First-principles data

With MACE-MPA-0 (machine-learned potential), we obtain for NaHTeO4 (P21/c) a volume of 15 Å³/atom.
Calculations on Ho$_{2}$Fe$_{15}$Pb$_{2}$ (#166) with DFT-PBE yield a volume of 15 Å³/atom.
With DFT-PBE, we obtain for technetium mononitride (TcN) (#194) a volume of 10 Å³/atom.
With non-SCC DFTB (tight binding), we obtain for 3C-carborundum a volume of 11 Å³/atom. Experimentally, it has a volume of 10.35 Å³/atom (diffraction).
With SevenNet-0 (machine-learned potential), we obtain for Hf$_{5}$CuSn$_{3}$ (#193) (-1% (0001) biaxial strain) a volume of 20 Å³/atom.
Calculations on W3GeV5 (Fmm2) with SevenNet-0 (machine-learned potential) yield a volume of 14 Å³/atom.
Calculations on HfTi$_{2}$VO$_{8}$ (#115) (+1.2% (001) biaxial strain) with PET-OMat-S (machine-learned potential) yield a volume of 12 Å³/atom.
Calculations on SnGeS$_{2}$ (#31) with rev-vdW-DF2 yield a volume of 23 Å³/atom.